First-principles data

Formula	Symmetry	Method	Result	lab value
CaS2O7	P2_1	PBE	mass per unit volume 2.03 g/cm3; energy relative to the most stable decomposition products -26 meV per atom; E_coh per atom 4.77 eV atom⁻¹	-
PtBTe3	R-3	r2SCAN+rVV10	ΔHf -0.23 eV atom⁻¹	-
Fe3Co4ZnO8	Pmm2	r2SCAN	mean atomic volume 11.5 Å³/atom	-
Fe3Se4Br	Pmn21	r2SCAN+rVV10	mass per unit volume 4.73 g/cm3; E_coh per atom 3.73 eV atom⁻¹	-
Ir2Na9O9	P-1	r2SCAN	maximum local moment m_max 1.24 Bohr magnetons; μ_0M_s 0.00 T; energy change from FM to the most stable non-FM ordering -6 meV per magnetic atom	-
CoMnB	Fmmm	r2SCAN	ΔHf -0.22 eV atom⁻¹	-
VPt3	P63/mmc	PBE	ΔHf -0.45 eV atom⁻¹	VPt3 (I4/mmm): formation enthalpy -110 kJ/mol, or -0.284 eV/atom (direct synthesis calorimetry at 1473 K)
CoSr2O2Cl2	I4/mmm	r2SCAN	maximum local moment m_max 2.40 Bohr magnetons; μ_0M_s 0.00 T; energy change from FM to the most stable non-FM ordering -115 meV per magnetic atom	-